Compound & Space group & Method & Mean atomic volume [Å^3/atom] & experiment \\
\hline
hexagonal Hf$_{3}$GeN$_{2}$ & #194 & r2SCAN+rVV10 & 13.8 & - \\
trigonal Cr$_{9}$Si$_{2}$O$_{15}$(CH$_{3}$)$_{2}$(BO$_{3}$) & #143 & r2SCAN+U+rVV10 & 11.4 & - \\
Mg3P2 & Ia-3 & r2SCAN+rVV10 & 21.5 & volume 21.65 Å³/atom (diffraction) \\
monoclinic Be$_{2}$B$_{5}$C$_{5}$ & #11 & r2SCAN meta-GGA & 8.1 & - \\
orthorhombic CuLu$_{2}$CsTeSe$_{3}$ & #63 & r2SCAN+rVV10 & 27.3 & - \\
hexagonal NbTaLi$_{2}$O$_{4}$ & #187 & r2SCAN meta-GGA & 9.5 & - \\
U4Zr5C9 & I4/mmm & DFT (PBEsol) & 13.7 & - \\
monoclinic Bi$_{4}$Y$_{2}$S$_{9}$ & #12 & HSE06+D3 & 24.7 & - \\
Mg29In2Te32 & P-42m & r2SCAN+rVV10 & 33.8 & - \\
La2MgSi2 & Immm & r2SCAN meta-GGA & 25.2 & - \\
GaNb2O5 & P-1 & r2SCAN meta-GGA & 16.7 & - \\
trigonal Ni$_{2}$K$_{2}$Si$_{2}$O$_{7}$ & #162 & r2SCAN+U & 11.2 & - \\